Calculated properties

Formula & Symmetry & Case & Method & Result & observed \\
\hline
SnPb$_3$Se$_4$ & Pm$\bar{3}$m & - & B3LYP & theoretical band gap 0.0 eV & - \\
rock-salt SrO & Fm-3m & +2.25% biaxial strain in the (001) plane & DFT-PBEsol & V/N 17 Å³ per atom & unstrained SrO (Fm-3m): volume = 17.01 Å³/atom (diffraction) \\